DFT results

* KGeTe3 in P-1, Rb substituting for K, 1 in 6: DD-r2SCANH calculated width of the largest electronic gap close to E_F 1.331 eV, calculated energy separation between the highest filled and lowest empty states 1.331 eV
* beta-GaSe, Ni substitutional on Ga (Ni_Ga), 1 of 16 replaced: HSE06+D3(BJ) (remark: doubtful: the run may have ended in a false, metastable or unconverged electronic or spin state) calculated width of the largest electronic gap close to E_F 0.395 eV, calculated energy separation between the highest filled and lowest empty states 0.000 eV [experiment: undoped GaSe (P63/mmc): band gap = 2.01 eV (295 K, photoluminescence peak)]
* Hg3Zn5S8 in Pm, #6, neutral S vacancy (V_S) (site 7 of 8), calculated in a cell of 32 atoms: LDA calculated width of the largest electronic gap close to E_F 0.857 eV, calculated energy separation between the highest filled and lowest empty states 0.857 eV
* NaSrLaBr6 in P3, neutral Br vacancy (next to 8 Br, 2 La, 1 Na and 1 Sr), 27-atom cell: HSE06 (remark: doubtful: two programs disagree under PBEsol) calculated width of the largest electronic gap close to E_F 3.694 eV
* Rb2Mn3S4 in Ibam, #72, neutral O interstitial (O_i), calculated in a cell of 36 atoms: r2SCAN+rVV10 (remark: not the ground state) calculated width of the largest electronic gap close to E_F 0.645 eV, calculated energy separation between the highest filled and lowest empty states 0.331 eV
* In3GaAl4N8 in P3m1, neutral N vacancy (site 7 of 8), 48-atom cell: r2SCAN calculated width of the largest electronic gap close to E_F 0.656 eV, calculated energy separation between the highest filled and lowest empty states 0.000 eV
* cubic WO3, Ga substitutional on W (Ga_W), 1 of 8 replaced: DD-RSH-CAM (remark: doubtful) calculated width of the largest electronic gap close to E_F 0.647 eV, total spin moment per cell 3 Bohr magnetons, largest atomic spin magnetic moment 0.478 Bohr magnetons [experiment: undoped WO3 (phase not stated): band gap = 2.8 eV (indirect, approximate)]
* TiBi2FeO6 in R3, #146, neutral Bi vacancy (V_Bi) (site 2 of 2), calculated in a cell of 30 atoms: r2SCAN+rVV10 calculated width of the largest electronic gap close to E_F 1.479 eV, calculated energy separation between the highest filled and lowest empty states 1.479 eV
* Th2S3-type Ti2O3 in Pnma, Hf substituting for Ti (site 2 of 2), 12.5% Hf: LMBJ calculated width of the largest electronic gap close to E_F 2.107 eV [experiment: undoped Ti2O3 (α, R-3c): band gap = 0.1 eV (approximate value)]
* WMo3S8 in P-6m2, #187: HSE06+D3(BJ) calculated width of the largest electronic gap close to E_F 1.393 eV, calculated energy separation between the highest filled and lowest empty states 1.393 eV
* CuC4N2H4Cl2, Hg substitutional on Cu (Hg_Cu) in a sheet, 1 of 4 replaced: HSE06 calculated width of the largest electronic gap close to E_F 2.830 eV, calculated energy separation between the highest filled and lowest empty states 2.830 eV
* Al6P2As3Sb in Pm, #6, Si substitutional on P (Si_P) (site 2 of 2), 1 of 8 replaced: optB86b-vdW calculated width of the largest electronic gap close to E_F 0.786 eV, calculated energy separation between the highest filled and lowest empty states 0.000 eV
* CaMo6Te6 in P-6, #174, neutral Te vacancy (V_Te) (site 2 of 2), calculated in a cell of 26 atoms: HSE06 calculated width of the largest electronic gap close to E_F 0.267 eV, calculated energy separation between the highest filled and lowest empty states 0.267 eV
* GaAlS3 in R32, #155: HSE06+SOC calculated width of the largest electronic gap close to E_F 2.329 eV, calculated energy separation between the highest filled and lowest empty states 2.329 eV
* cubic KTaO3: HSE06 calculated width of the largest electronic gap close to E_F 3.503 eV, calculated energy separation between the highest filled and lowest empty states 3.503 eV [experiment: band gap = 3.5 eV (powder, diffuse reflectance)]
* Mg2FeTaO6 in R3, #146, neutral Ta vacancy (V_Ta), calculated in a cell of 40 atoms: PBEsol+U (remark: not the ground state) calculated width of the largest electronic gap close to E_F 1.217 eV, calculated energy separation between the highest filled and lowest empty states 0.000 eV
* Mg2HgZn2Te5 in Imm2, neutral Te vacancy (next to 2 Hg and 2 Zn), 30-atom cell: LDA calculated width of the largest electronic gap close to E_F 1.265 eV, calculated energy separation between the highest filled and lowest empty states 1.265 eV
* MgAc2NiO6 in Fm-3m, #225: HSE06 calculated width of the largest electronic gap close to E_F 2.365 eV, calculated energy separation between the highest filled and lowest empty states 2.365 eV
* Ga5AlN5As in P3, #143: PBEsol+SOC calculated width of the largest electronic gap close to E_F 1.262 eV, calculated energy separation between the highest filled and lowest empty states 1.262 eV
* EuFCl in P4/nmm, #129, Se substitutional on Cl (Se_Cl), 1 of 8 replaced: HSE06 calculated width of the largest electronic gap close to E_F 2.675 eV, calculated energy separation between the highest filled and lowest empty states 0.022 eV, total spin moment per cell 55 Bohr magnetons, largest atomic spin magnetic moment 6.802 Bohr magnetons
* ZnS in Cm, Re substituting for Zn (site 3 of 5), 1 in 15: r2SCANh (remark: doubtful: a missing or small moment may come from starting with too little spin, or none) calculated width of the largest electronic gap close to E_F 1.172 eV, calculated energy separation between the highest filled and lowest empty states 0.000 eV, total spin moment per cell 1 Bohr magnetons, largest atomic spin magnetic moment 0.615 Bohr magnetons [experiment: undoped ZnS (phase not stated): band gap = 3.8 eV (direct)]
* akimotoite (MgSiO3) in R-3, Au substituting for Si, 1 in 8: LC-ωPBE (remark: doubtful) calculated width of the largest electronic gap close to E_F 7.755 eV [experiment: undoped MgSiO3 (enstatite, Pbca): band gap = 8.8 eV (300 K, normal-incidence specular reflectance)]
* In3Ga2P5 in Imm2, #44, neutral antisite Ga on the P sublattice (Ga_P) (site 1 of 3), calculated in a cell of 30 atoms: HSE06 (remark: doubtful: the moment doesn't fit the electron count, so bands are partly filled on this k-mesh) calculated width of the largest electronic gap close to E_F 0.286 eV, calculated energy separation between the highest filled and lowest empty states 0.000 eV, total spin moment per cell 1.5 Bohr magnetons, largest atomic spin magnetic moment 0.186 Bohr magnetons
* AuAsS4 in P-1, #2: r2SCAN+rVV10 calculated width of the largest electronic gap close to E_F 1.182 eV, calculated energy separation between the highest filled and lowest empty states 1.182 eV
* Mg2InAl3O8 in C2/m, #12, neutral Mg vacancy (V_Mg), calculated in a cell of 28 atoms: CAM-B3LYP (remark: doubtful) calculated width of the largest electronic gap close to E_F 4.390 eV
* In2Ga5P2As5 in Imm2, #44: r2SCAN+SOC calculated width of the largest electronic gap close to E_F 0.750 eV, calculated energy separation between the highest filled and lowest empty states 0.750 eV
* Nb2AgF12, ultrathin sheet: HSE06 calculated width of the largest electronic gap close to E_F 4.699 eV, calculated energy separation between the highest filled and lowest empty states 0.000 eV
* Mg4CdZn3O8 in P3m1, neutral Cu interstitial, 48-atom cell: vdW-DF3-opt1 calculated width of the largest electronic gap close to E_F 1.081 eV, calculated energy separation between the highest filled and lowest empty states 0.000 eV
* Sb2Se2Te in R3m, #160, Na substitutional on Sb (Na_Sb) (next to 6 Se), 1 of 14 replaced: HSE06 calculated width of the largest electronic gap close to E_F 0.642 eV, calculated energy separation between the highest filled and lowest empty states 0.000 eV
* Ga3P2As in C222, #21: r2SCAN calculated width of the largest electronic gap close to E_F 1.654 eV, calculated energy separation between the highest filled and lowest empty states 1.654 eV
* IrBiSb in P-1, neutral Sb-on-Bi antisite, 36-atom cell: HSE06 calculated width of the largest electronic gap close to E_F 0.378 eV, calculated energy separation between the highest filled and lowest empty states 0.378 eV
* chalcopyrite CuAlS2, Bi substituting for Al, 1 in 10: HSE06 calculated width of the largest electronic gap close to E_F 2.520 eV, calculated energy separation between the highest filled and lowest empty states 2.520 eV [experiment: undoped CuAlS2 (I-42d): band gap = 3.4 eV]